Calculated properties

[MS2] KLaTi2O6 in P4/mmm: computed bandgap = 2.34 eV
[DFT-PBEsol] Mg2PBr in #160: computed bandgap = 0.34 eV
[DFT-PBEsol] ordered Zr0.2Ti0.8N in #87, (001) biaxial strain, ε = +1%: computed bandgap = 0.00 eV
[r2SCAN0] MgHgSe2 in R3m: computed bandgap = 2.09 eV
[DFT-PBE] tetragonal TiPbO3, uniaxially strained by +2.4% along [100]: computed bandgap = 1.91 eV
[SCAN] BaFe2PAs in I4mm, +1.5% biaxial strain in the (110) plane: computed bandgap = 0.00 eV
[HSE06@PBE] willemite-II Si3N4 in I-43d, +3% biaxial strain in the (001) plane, other dimensions held: computed bandgap = 5.28 eV; vs expt.: unstrained Si3N4 (amorphous): band gap 5.0 eV (stoichiometric)
[DFT-r2SCAN] GaAlO3 in #155: computed bandgap = 4.79 eV; vs expt.: GaAlO3 (alloy, R-3c): band gap 6.45 eV (film, XPS energy-loss onset)
[WC] GaBiO3 in #161: computed bandgap = 2.97 eV
[PBE0@PBE] Ta3NbO10 in Amm2, at 1.5 GPa: computed bandgap = 5.44 eV
[GLLB-SC] PbZnS2 in #59: computed bandgap = 0.97 eV
[LAK] ordered Hf0.25Ti0.75O2 in #8: computed bandgap = 3.28 eV